Computed values

Formula, Space group, System, Theory, Result, observed
O2Sc2Se, I4/mmm, 6 GPa, PBEsol, lattice constant a 3.537 Å; lattice constant c 10.99 Å; density 4.854 g/cm³; mean distance to the nearest neighbour 2.242 Å; shortest distance from Sc to its first shell of neighbours 2.043 Å; longest distance from Sc to its first shell of neighbours 2.043 Å, -
CeLaZn4, Imm2, under biaxial strain of -0.75% in the (001) plane, PBEsol, lattice constant a 4.515 Å; lattice constant b 7.272 Å; lattice constant c 7.457 Å; density 7.332 g/cm³; mean distance to the nearest neighbour 2.747 Å; shortest distance from La to its first shell of neighbours 3.078 Å, -
F12Sr2TaY, C222, -, PBEsol, lattice constant a 7.572 Å; lattice constant b 10.95 Å; lattice constant c 5.375 Å; density 5.014 g/cm³; mean distance to the nearest neighbour 2.108 Å, -
PbF2, Fm-3m, +3% biaxial strain in the (111) plane, PBEsol, lattice constant a 5.946 Å; density 7.766 g/cm³; mean distance to the nearest neighbour 2.513 Å; shortest distance from F to its first shell of neighbours 2.513 Å; longest distance from F to its first shell of neighbours 2.596 Å; strain normal to the (111) plane -3.328 %, "unstrained PbF2 (Fm-3m): a = 5.94 Å; unstrained PbF2 (fluorite, Fm-3m): density 7.79 g/cm³ (single crystal, 300 K, X-ray density)"